First-principles data

UO3 (space group P2_12_12_1), P-for-O substitution (P_O) (site 1 of 3), 1 in 24 / GAM / calculated largest energy gap near the Fermi level: 0.915 eV / calculated highest occupied to lowest unoccupied eigenvalue gap: 0.000 eV [measured: undoped UO3 (phase not stated): band gap 2.3 eV]
K3Ta2NbO9 (space group Cmmm) / DD-RSH-CAM / calculated largest energy gap near the Fermi level: 4.200 eV / calculated highest occupied to lowest unoccupied eigenvalue gap: 4.200 eV
GaSn2CuO4 (space group C2/m), neutral vacant O site (Va_O) (next to 1 Cu, 2 Ga and 1 Sn), 32-atom cell / BEEF-vdW / calculated largest energy gap near the Fermi level: 0.808 eV / calculated highest occupied to lowest unoccupied eigenvalue gap: 0.808 eV
Cd2GeSe4 (space group I-4), neutral Cd-on-Ge antisite defect (Cd_Ge), 35-atom cell / HSE06 (remark: doubtful: the run may have ended in a false, metastable or unconverged electronic or spin state) / calculated largest energy gap near the Fermi level: 1.687 eV / calculated highest occupied to lowest unoccupied eigenvalue gap: 0.000 eV / cell spin magnetic moment: 0.250 μB / maximum spin magnetic moment on a single atom: 0.034 μB
CdAg2SiS3Te (space group Cm), Br-for-Te substitution (Br_Te), 1 in 4 / HSE06 / calculated largest energy gap near the Fermi level: 1.243 eV / calculated highest occupied to lowest unoccupied eigenvalue gap: 0.000 eV
ordered Ga0.875Al0.125Te0.125Se0.875 (space group P3m1), neutral Te-on-Se antisite defect (Te_Se) (site 7 of 7), 48-atom cell / rVV10 / calculated largest energy gap near the Fermi level: 0.347 eV / calculated highest occupied to lowest unoccupied eigenvalue gap: 0.347 eV
corundum-type In2O3 (space group R-3c), Li-for-In substitution (Li_In), 25% Li / HISS / calculated largest energy gap near the Fermi level: 2.071 eV / calculated highest occupied to lowest unoccupied eigenvalue gap: 1.576 eV / cell spin magnetic moment: 2 μB / maximum spin magnetic moment on a single atom: 0.659 μB [measured: undoped In2O3 (corundum (α), R-3c): optical gap 3.7 eV]
AlSc2YO6 (space group R3) / HSE06 / calculated largest energy gap near the Fermi level: 6.255 eV / calculated highest occupied to lowest unoccupied eigenvalue gap: 6.255 eV
C40 CrSi2 / WC / calculated largest energy gap near the Fermi level: 0.341 eV / calculated highest occupied to lowest unoccupied eigenvalue gap: 0.341 eV [measured: band gap 0.35 eV (C40, single crystal)]
tetragonal VLaO4, Ru-for-vanadium substitution (Ru_V), 1 in 6 / optB88-vdW / calculated largest energy gap near the Fermi level: 1.569 eV / calculated highest occupied to lowest unoccupied eigenvalue gap: 0.000 eV [measured: undoped VLaO4 (monoclinic monazite, P21/c): band gap 3.4 eV (powder, 300 K, diffuse reflectance)]
MgCu2SiSe4 (space group Pmn21), Ni substituting for Cu, 1 in 8 / HSE06 / calculated largest energy gap near the Fermi level: 1.932 eV / calculated highest occupied to lowest unoccupied eigenvalue gap: 1.932 eV / cell spin magnetic moment: 1 μB / maximum spin magnetic moment on a single atom: 0.962 μB
MnCaSrSe3 (space group Cmcm), I-for-Se substitution (I_Se) (6-fold site), 1 in 18 / HISS (remark: not the ground state) / calculated largest energy gap near the Fermi level: 2.368 eV / calculated highest occupied to lowest unoccupied eigenvalue gap: 0.258 eV / cell spin magnetic moment: 29 μB / maximum spin magnetic moment on a single atom: 4.491 μB
Al4Ga3P6As (space group Cm), neutral vacant Ga site (Va_Ga) (site 1 of 3), 28-atom cell / PBEsol (remark: doubtful: the moment doesn't fit the electron count, so bands are partly filled on this k-mesh) / calculated largest energy gap near the Fermi level: 1.127 eV / calculated highest occupied to lowest unoccupied eigenvalue gap: 0.000 eV
AlInBP3 (space group P3m1), S-for-P substitution (S_P) (next to 1 B), 1 in 27 / r2SCAN+SOC / calculated largest energy gap near the Fermi level: 0.389 eV / calculated highest occupied to lowest unoccupied eigenvalue gap: 0.000 eV
SiO2 (space group P2_1/c), Ge-for-Si substitution (Ge_Si) (site 3 of 4), 1 in 16 / HSE06 / calculated largest energy gap near the Fermi level: 7.348 eV / calculated highest occupied to lowest unoccupied eigenvalue gap: 7.348 eV [measured: undoped SiO2 (phase not stated): band gap 9.0 eV (indirect)]
GaBPAs (space group R3m), neutral P vacancy, under -1.2% of biaxial strain in the (0001) plane (on the ordered crystal's own axes), 28-atom cell / LDA / calculated largest energy gap near the Fermi level: 0.691 eV / calculated highest occupied to lowest unoccupied eigenvalue gap: 0.000 eV
AuSr2Sb (space group Fm-3m), neutral vacant Au site (Va_Au), 32-atom cell / LDA (remark: doubtful) / calculated largest energy gap near the Fermi level: 0.552 eV
tetragonal TiSrO3 / PBEsol / calculated largest energy gap near the Fermi level: 1.977 eV / calculated highest occupied to lowest unoccupied eigenvalue gap: 1.977 eV [measured: band gap 3.26 eV (perovskite, single crystal, 3 K, optical absorption)]
AlGaS3 (space group R32), P-for-S substitution (P_S) (site 1 of 2), 1 in 24 / HSE06 / calculated largest energy gap near the Fermi level: 1.033 eV / calculated highest occupied to lowest unoccupied eigenvalue gap: 1.033 eV / cell spin magnetic moment: 1 μB / maximum spin magnetic moment on a single atom: 0.400 μB
SiSe2 (space group P2_1/c), Cr-for-Si substitution (Cr_Si) (site 1 of 2), 1 in 8 / HSE06+D3(BJ) / calculated largest energy gap near the Fermi level: 1.350 eV / calculated highest occupied to lowest unoccupied eigenvalue gap: 1.350 eV / cell spin magnetic moment: 2 μB / maximum spin magnetic moment on a single atom: 2.496 μB [measured: undoped SiSe2 (phase not stated): band gap 2.4 eV]
Sb2S2Se (space group C2/m), Cl-for-S substitution (Cl_S) (3-fold site), 1 in 12 / r2SCAN+D3(BJ) / calculated largest energy gap near the Fermi level: 1.073 eV / calculated highest occupied to lowest unoccupied eigenvalue gap: 0.000 eV [measured: Sb2S2Se (alloy, Pnma): band gap 1.42 eV (film, optical transmission)]
Sr3SiO5 (space group P4/ncc), Rb-for-Sr substitution (Rb_Sr) (6-fold site), 1 in 12 / DD-RSH-CAM / calculated largest energy gap near the Fermi level: 4.177 eV / calculated highest occupied to lowest unoccupied eigenvalue gap: 1.299 eV / maximum spin magnetic moment on a single atom: 0.463 μB
chalcopyrite GaCuTe2, Mn-for-Cu substitution (Mn_Cu), 1 in 8 / HISS (remark: doubtful: the moment doesn't fit the electron count, so bands are partly filled on this k-mesh) / calculated largest energy gap near the Fermi level: 1.553 eV / calculated highest occupied to lowest unoccupied eigenvalue gap: 0.000 eV / cell spin magnetic moment: 4.281 μB / maximum spin magnetic moment on a single atom: 4.583 μB [measured: undoped GaCuTe2 (chalcopyrite, I-42d): band gap 1.2 eV (300 K)]
Cs2PtSSe (space group Imm2), Rb substituting for Cs, 25% Rb / HISS+SOC / calculated largest energy gap near the Fermi level: 2.661 eV / calculated highest occupied to lowest unoccupied eigenvalue gap: 2.661 eV